First-principles data

r2SCAN+rVV10 predicts that AgBiHgS3 (Cc) has a cell volume per atom of 23.0 Å³ per atom.
r2SCAN+rVV10 predicts that BiCdSe (R-3m) has a cell volume per atom of 31.3 Å³ per atom.
r²SCAN gives Be7SiN6 (P31m) a cell volume per atom of 7.2 Å³ per atom.
r²SCAN gives Li5OsIrSi3 (R3m) a cell volume per atom of 14.7 Å³ per atom.
r²SCAN predicts that Ba5Cd2Ga3Pb (P-6m2) has a cell volume per atom of 33.7 Å³ per atom.
r²SCAN gives LiRuO2 (Pnnm) a cell volume per atom of 8.7 Å³ per atom.
r2SCAN+rVV10 predicts that Pb2(CN2)S (R-3m) has a cell volume per atom of 20.2 Å³ per atom.
r2SCAN+rVV10 gives CsAgZnS2 (Cmme) a cell volume per atom of 25.7 Å³ per atom.
r²SCAN predicts that PbHfO3 (Ima2) has a cell volume per atom of 14.2 Å³ per atom. Experimentally, PbHfO3 (Pbam) has a volume of 14.10 Å³/atom (100 K, diffraction).
r2SCAN+rVV10 predicts that K2ZnTiSe4 (C2) has a cell volume per atom of 28.7 Å³ per atom.
r²SCAN gives TiCu2P (Cmcm) a cell volume per atom of 12.7 Å³ per atom.
r²SCAN gives SrPdN (P42/mmc) a cell volume per atom of 18.7 Å³ per atom.
r2SCAN+D4 gives HfSb2Se5 (P-3m1) a cell volume per atom of 27.1 Å³ per atom.
r²SCAN gives BaSrNb2O6 (P4/mmm) a cell volume per atom of 13.5 Å³ per atom.
HSE06 gives Ca2PbF6 (Immm) a cell volume per atom of 14.9 Å³ per atom.
r2SCAN+rVV10 predicts that WOSCl (C2/m) has a cell volume per atom of 19.1 Å³ per atom.